First-principles data

| formula | space group | system | theory | theoretical energy gap [eV] | experiment |
|---|---|---|---|---|---|
| SrAu2SnSe4 | I222 | at 4 GPa | mBJ | 0.61 | - |
| Rb2SbSeCl5 | I4mm | - | hybrid DFT (HSE06) | 1.19 | - |
| SrYF5 | C2/c | - | hybrid DFT (HSE06) | 9.46 | - |
| intermetallic WTiPt2 | Cmmm | - | rSCAN | 0.00 | - |
| Ba2CaWO6 | Fm-3m | - | hybrid DFT (HSE06) | 3.87 | Ba2CaWO6 (I4/m): band gap 3.6 eV (powder, diffuse reflectance) |
| thortveitite-type Mg2As2O7 | - | - | hybrid DFT (HSE06) | 5.39 | - |
| intermetallic LaAu2Li2 | I4/mmm | biaxially strained by -0.8% in the (001) plane | r2SCAN+D3(BJ) | 0.00 | - |
| HoCo3B2 | P6/mmm | - | hybrid DFT (HSE06) | 0.00 | - |